PBEsol run on triclinic ordered In0.5Ga0.5Sb in P1, triclinic, Cm-type order, 58% pairs of dissimilar atoms finished: atomic volume = 31.5 Å³/atom
PBEsol run on CdZn2O3 in P3m1 finished: atomic volume = 13.2 Å³/atom
PET-OMAD-S+D3(BJ) (machine-learned potential) run on HfSn3O8 in Pmmm, at 3 GPa finished: atomic volume = 10.6 Å³/atom
SevenNet-0 (machine-learned potential) run on rhombohedral CuInAl4S8 in R3m, rhombohedral finished: atomic volume = 18.8 Å³/atom
PBE+D3(BJ) run on trigonal ordered In0.75Ga0.25Se0.5S0.5 in P3m1, trigonal, biaxially strained by +4.5% in the (0001) plane finished: atomic volume = 27.8 Å³/atom
r2SCAN+D3(BJ) run on tetragonal CuSn3O4 in P4mm, tetragonal, biaxially strained by +1.6% in the (001) plane finished: atomic volume = 16.6 Å³/atom
MACE-MPA-0+D3(BJ) (machine-learned potential) run on tetragonal ordered CsSnCl1.5Br1.5 in P-4m2, tetragonal finished: atomic volume = 36.6 Å³/atom
PBEsol run on PtCuAl4 in Cmmm, at 9 GPa finished: atomic volume = 15.6 Å³/atom
PBEsol run on lonsdaleite-type Sn, initial space group P63/mmc finished: atomic volume = 34.9 Å³/atom; vs experimental value: Sn (I41/amd): volume = 27.06 Å³/atom (298 K, diffraction)
MACE-MPA-0 (machine-learned potential) run on orthorhombic BaSi6N8 in Imm2, orthorhombic finished: atomic volume = 12.3 Å³/atom
PBEsol run on anatase HfO2, biaxially strained by -0.5% in the (001) plane finished: atomic volume = 13.7 Å³/atom; vs experimental value: unstrained HfO2 (P21/c): volume = 11.53 Å³/atom (diffraction)
rev-vdW-DF2 run on orthorhombic ordered W0.5Mo0.5PI in Pmc2_1, orthorhombic finished: atomic volume = 22.1 Å³/atom